Task: estimate the mTASK result for La3Ge (space group Pm-3m).
Answer: theoretical band gap 0.00 eV

Task: estimate the PET-OMat-S+D3(BJ) (machine-learned potential) result for ordered Sc0.25In0.25Al0.5N (space group P-4m2) (at 5 GPa).
Answer: lowest optical phonon at the zone centre (negative if imaginary) 113.4 cm⁻¹, mean lattice thermal conductivity at 300 K 62.69 W/(m K), lattice thermal conductivity across the c axis at 300 K 82.37 W/(m K), lattice thermal conductivity along the c axis at 300 K 23.32 W/(m K) and mean lattice thermal conductivity at 300 K with a single isotope of each element 62.93 W/(m K)

Task: estimate the N12 result for Co3IrGeSi3 (space group R3).
Answer: volume 11.7 Å³ per atom

Q: What does HSE06 hybrid DFT give for LaPdAu2 (space group R3m)?
A: The volume is 22.3 Å³ per atom.

Task: estimate the MS2 result for WP2 (space group Cmc21).
Answer: density of states within about 0.2 eV of the Fermi level 0.177 states/eV per atom

Task: estimate the r2SCAN meta-GGA result for Ag3BiSe4 (space group C2/m).
Answer: volume 23.3 Å³ per atom

Task: estimate the optB86b-vdW result for Nb3Mn2Ag (space group P4/mmm).
Answer: volume 15.4 Å³ per atom

Task: estimate the DFT (PBEsol) result for BaZrAs2O8 (space group P-3).
Answer: mean electron mass 0.60 electron masses

Task: estimate the PET-OMat-S (machine-learned potential) result for Ba3MgO4 (space group P63/mmc).
Answer: volume 19.5 Å³ per atom

Task: estimate the r2SCAN meta-GGA result for HfNb2Mn3 (space group P4/mmm).
Answer: energy of formation 0.00 eV per atom

Q: What does r²SCAN+D3(BJ)-ATM+SOC give for YInS3 (space group Cmc21)?
A: The energy of formation is -1.63 eV per atom.

In experiments on SnS (Pnma), the volume is 24.19 Å³/atom (diffraction).
Q: What does optB86b-vdW give for SnS (space group Pnma)?
A: The volume is 24.3 Å³ per atom.

Q: What does DD-RSH-CAM give for K2H2Se (space group C2/c) (on the lattice of K2H2Te)?
A: The theoretical band gap is 5.09 eV.

Task: estimate the PET-OMat-S (machine-learned potential) result for TiBiS2 (space group P-6m2) (+1.8% shear strain between [11-20] and [0001]) (remark: without LO-TO splitting).
Answer: top optical phonon 373 cm⁻¹

Q: What does SevenNet-l3i5 (machine-learned potential) give for Na4OBrI (space group I4mm)?
A: The lowest optical phonon at the zone centre (negative if imaginary) is 55.98 cm⁻¹.

Task: estimate the HSE12s result for CoPdNi2N (space group P4/mmm).
Answer: net moment 0.80 μB per atom